{"compound": "yttrium scandium gallium nitride Y2Sc2GaN5", "space_group": "Immm, no. 71", "method": "CAM-B3LYP", "calculated band-gap energy [eV]": 4.89}
{"compound": "Sr3SbBr3", "space_group": "Pm-3m, no. 221", "system": "in the Sr3AsBr3 lattice", "method": "DFT-LDA", "calculated band-gap energy [eV]": 1.21}
{"compound": "Cd3TeS2", "space_group": "C2, no. 5", "method": "TM", "calculated band-gap energy [eV]": 0.62}
{"compound": "cesium rubidium thallium chloride CsRb2TlCl4", "space_group": "I4/mmm, no. 139", "method": "DSH+SOC", "calculated band-gap energy [eV]": 5.91}
{"compound": "Li2AlBS4", "space_group": "I-4, no. 82", "method": "DFT (r2SCAN)", "calculated band-gap energy [eV]": 3.50}
{"compound": "manganese oxide MnO", "space_group": "R3m, no. 160", "lab value": "MnO (Fm-3m): band gap 3.9 eV", "method": "DFT (PBEsol)", "calculated band-gap energy [eV]": 0.00}
{"compound": "C49 TiSi2", "system": "under uniaxial strain of +4.5% in the [001] direction", "lab value": "unstrained TiSi2 (C49, Cmcm): band gap 0 eV (metallic, no gap)", "method": "DFT-LDA", "calculated band-gap energy [eV]": 0.00}
{"compound": "W2IrCu intermetallic", "space_group": "Fmmm, no. 69", "method": "hybrid DFT (HSE06)", "calculated band-gap energy [eV]": 0.00}
{"compound": "KNbO3", "space_group": "Amm2", "system": "+0.8% biaxial strain in the (010) plane", "method": "DD-r2SCANH", "calculated band-gap energy [eV]": 4.09}
{"compound": "Y4N2O3", "space_group": "C2/m, no. 12", "method": "DFT (PBEsol)", "calculated band-gap energy [eV]": 1.74}
{"compound": "VTaNb intermetallic", "space_group": "P3m1, no. 156", "system": "in the TiTaNb lattice", "method": "DFT (PBEsol)", "calculated band-gap energy [eV]": 0.00}
{"compound": "ordered Cd0.2Mg0.6Zn0.2S0.4Te0.6", "space_group": "Cm, no. 8", "method": "HISS", "calculated band-gap energy [eV]": 2.52}
{"compound": "Mo3GeSi2", "space_group": "P4/mmm", "system": "on the lattice of Ru3GeSi2", "method": "hybrid DFT (HSE06)", "calculated band-gap energy [eV]": 0.00}
{"compound": "Cs2Cd2SPo2", "space_group": "C2/m, no. 12", "system": "uniaxial ε_[001] = +3%, ε_⊥ = 0", "method": "r2SCAN+SOC", "calculated band-gap energy [eV]": 0.88}
{"compound": "potassium calcium bromide KCaBr3", "space_group": "Cmcm, no. 63", "method": "DSH", "calculated band-gap energy [eV]": 7.39}
{"compound": "cesium yttrium thallium selenide CsY2TlSe4", "space_group": "P-6m2, no. 187", "system": "uniaxial ε_[0001] = +1%, ε_⊥ = 0", "method": "M06-SX", "calculated band-gap energy [eV]": 2.54}
{"compound": "RuRh intermetallic", "space_group": "P-6m2, no. 187", "method": "DFT-LDA", "calculated band-gap energy [eV]": 0.00}
{"compound": "GaAl2N3", "space_group": "P4/nmm", "system": "+2.4% biaxial strain in the (110) plane, other dimensions held", "lab value": "GaAl2N3 (alloy, P63mc): band gap 4.87 eV (film, optical transmittance and reflectance)", "method": "LAK", "calculated band-gap energy [eV]": 2.76}
{"compound": "Fe3CoPd2 intermetallic", "space_group": "P4/mmm, no. 123", "method": "LDA+SOC", "calculated band-gap energy [eV]": 0.00}
{"compound": "TiCoIrSn intermetallic", "space_group": "I-4m2, no. 119", "method": "DFT-LDA", "calculated band-gap energy [eV]": 0.00}
{"compound": "Ir4PdAuZn6 intermetallic", "space_group": "I4/mmm, no. 139", "method": "optB88-vdW", "calculated band-gap energy [eV]": 0.00}
{"compound": "ScAgCuIn intermetallic", "space_group": "F-43m, no. 216", "system": "(001) plane strained biaxially by -2%", "method": "SG4", "calculated band-gap energy [eV]": 0.00}
{"compound": "MgPt3Se8", "space_group": "R-3m", "method": "M06-SX", "calculated band-gap energy [eV]": 0.00}
{"compound": "Ca2Cu2NAs", "space_group": "P-6m2", "method": "hybrid DFT (HSE06)", "calculated band-gap energy [eV]": 0.00}